According to PBEsol, a sheet of W2MoTeS3Se2 has a heat of formation of -0.7 eV per atom.
At the PBEsol level, MgSrSe₂ [No. 123] shows a heat of formation of -1.5 eV per atom.
At the PBEsol level, Li2AlBS4 [I-4] shows a heat of formation of -1.0 eV per atom.
According to PBEsol, TaHf₂C₃ [No. 164] has a heat of formation of -0.9 eV per atom.
According to LDA, ordered PbMo₀.₅W₀.₅O₄ [No. 82] (remark: doubtful: it includes the strain energy of another functional's geometry) has a heat of formation of -2.2 eV per atom.
According to MACE-MPA-0+D3(BJ) (machine-learned potential), thortveitite-type indium pyrosilicate has a heat of formation of -2.5 eV per atom.
According to PBE, GaAu [No. 62] has a heat of formation of -0.3 eV per atom.
According to SevenNet-0 (machine-learned potential), LaY2AlO6 [Cmc21] has a heat of formation of -3.4 eV per atom.
At the MACE-MPA-0 (machine-learned potential) level, Al₄ZrBaSiGe₃ [No. 6] shows a heat of formation of -0.2 eV per atom.
According to PW91, YSbO4 [P2/c] has a heat of formation of -2.4 eV per atom.
According to PET-MAD-S 1.6 (machine-learned potential), ordered AlIn₀.₅Ga₁.₅As₂N [No. 8] has a heat of formation of -0.5 eV per atom.
According to PBE, Na2TaNbO6 [R-3] has a heat of formation of -2.6 eV per atom.
In experiments on AgTi2 (I4/mmm), the formation enthalpy is -6.901 kJ/mol (powder, direct synthesis calorimetry). At the MACE-MPA-0 (machine-learned potential) level, AgTi₂ [No. 139] shows a heat of formation of -0.1 eV per atom.
According to SCAN, ordered Sc₀.₅In₀.₅N [No. 25] (remark: doubtful: it includes the strain energy of another functional's geometry) has a heat of formation of -1.0 eV per atom.
At the MACE-MPA-0 (machine-learned potential) level, In2SnPb [I-42d] shows a heat of formation of 0.1 eV per atom.
At the PW91 level, Ni4SiGeO8 [F-43m] (remark: doubtful: it includes the strain energy of another functional's geometry) shows a heat of formation of -1.3 eV per atom.
According to SevenNet-0 (machine-learned potential), ordered Hf₀.₂₅Ti₀.₇₅O₂ [No. 121] has a heat of formation of -3.1 eV per atom.
According to r2SCAN+D3(BJ), WMoSe4 [C2/m] has a heat of formation of -0.7 eV per atom.
At the LAK level, ordered Hf₀.₅Zr₀.₅O₂ [No. 11] (remark: doubtful: it includes the strain energy of another functional's geometry) shows a heat of formation of -3.9 eV per atom.
According to PBEsol, Al₃NiRu₂ [No. 65] has a heat of formation of -0.7 eV per atom.
At the LDA level, an ultrathin sheet of MoTiTe₄ [No. 12] (1 ML) (remark: doubtful: it includes the strain energy of another functional's geometry) shows a heat of formation of -0.3 eV per atom.
According to LDA, Zn2STe [P3m1] (remark: doubtful: it includes the strain energy of another functional's geometry) has a heat of formation of -0.6 eV per atom.
Measurements on HfTiO4 (orthorhombic alpha-PbO2 type, disordered, Pbcn) find a formation enthalpy of -2034 kJ/mol, or -3.513 eV/atom (powder, 298 K, oxide-melt solution calorimetry with tabulated oxide enthalpies). At the SCAN level, ordered Hf₀.₅Ti₀.₅O₂ [No. 88] (remark: doubtful: it includes the strain energy of another functional's geometry) shows a heat of formation of -3.6 eV per atom.
At the PBEsol level, MoW₂GeSi₅ [No. 8] shows a heat of formation of -0.4 eV per atom.